Computed values

MnFe5PtCo [Amm2], at 2.5 GPa | TASK | total magnetic moment per atom 2.5 Bohr magnetons per atom
Co₃RuNi₄Si₄ [Pm] | r2SCAN+rVV10 | total magnetic moment per atom 0.3 Bohr magnetons per atom
MnS6F2 [C2/m], -3.6% biaxial strain in the (010) plane | r2SCAN+SOC | total magnetic moment per atom 0.6 Bohr magnetons per atom
Mg₂V₃O₈ [C2/m], +3% biaxial strain in the (001) plane | WC | total magnetic moment per atom 0.1 Bohr magnetons per atom
Co4NiAl3 [P4mm], +1.12% shear strain between [001] and [100] | TM | total magnetic moment per atom 0.6 Bohr magnetons per atom
B2 MnPd [Pm-3m], +2.4% biaxial strain in the (001) plane | DFT-LDA (remark: not the ground state) | total magnetic moment per atom 2.2 Bohr magnetons per atom
MnPd₃Zn₄ [P4/mmm], +2% biaxial strain in the (001) plane | DFT-LDA | total magnetic moment per atom 0.4 Bohr magnetons per atom
RaMoF6 [R-3m] | mBJ | total magnetic moment per atom 0.2 Bohr magnetons per atom
ReF₆ [R3̄] | vdW-DF2 | total magnetic moment per atom 0.1 Bohr magnetons per atom
LiLa₂FeO₆ [R3̄] | r2SCAN meta-GGA (remark: not the ground state) | total magnetic moment per atom 0.3 Bohr magnetons per atom
IrCo₃ [Pm3̄m] | rMS-RPBEl | total magnetic moment per atom 1.6 Bohr magnetons per atom
Cr₂FeNi₃ [P4/mmm] | DFT-LDA | total magnetic moment per atom 0.5 Bohr magnetons per atom
Co₄Pt₅Cu [P4/mmm], +3% biaxial strain in the (001) plane, other dimensions held | HISS | total magnetic moment per atom 1.1 Bohr magnetons per atom
ordered Fe₃Ga₀.₅In₀.₅ [P4/mmm] | rMS-RPBEl | total magnetic moment per atom 1.8 Bohr magnetons per atom
Rb₂CoF₄ [I4/mmm], -2% uniaxial strain along [110] | DFT (PBEsol) | total magnetic moment per atom 0.4 Bohr magnetons per atom
Fe₃Sn [P6₃/mmc] | HSE06 hybrid DFT | total magnetic moment per atom 2.1 Bohr magnetons per atom [observed: net moment 1.7 μB/atom (at 2 K, by SQUID magnetometry, on a single crystal)]
Mn₂AgAl₃ [P4/mmm], -4.5% uniaxial strain along [001] | DFT (PBEsol) | total magnetic moment per atom 0.6 Bohr magnetons per atom
CrMnAs₂ [Pmn2₁], +1% biaxial strain in the (100) plane, other dimensions held | HSEsol (remark: doubtful: it relaxed to a cell whose proportions differ from the given one's by over 8%) | total magnetic moment per atom 1.8 Bohr magnetons per atom
NbIrCoAl [P4₂/mmc] | r2SCAN meta-GGA | total magnetic moment per atom 0.5 Bohr magnetons per atom
L12 FePd₃ [Pm3̄m], -0.8% uniaxial strain along [110] | HISS (remark: doubtful: the run may have ended in a false, metastable or unconverged electronic or spin state) | total magnetic moment per atom 1.2 Bohr magnetons per atom [observed: unstrained FePd3 (Cu3Au type, Pm-3m): saturation moment per atom 1 μB (approximate value)]
NiCu [Pm3̄m] | r2SCAN+SOC | total magnetic moment per atom 0.1 Bohr magnetons per atom
Zr₃CrSe₆ [R3̄] | r2SCAN meta-GGA | total magnetic moment per atom 0.4 Bohr magnetons per atom
FePdSb [P4/nmm], spins up-down-up-down | HSE12 | total magnetic moment per atom 0.0 Bohr magnetons per atom
HfZr₂CrC₄ [C2/m], on the lattice of HfTi2CrC4 | DFT (PBEsol) | total magnetic moment per atom 0.1 Bohr magnetons per atom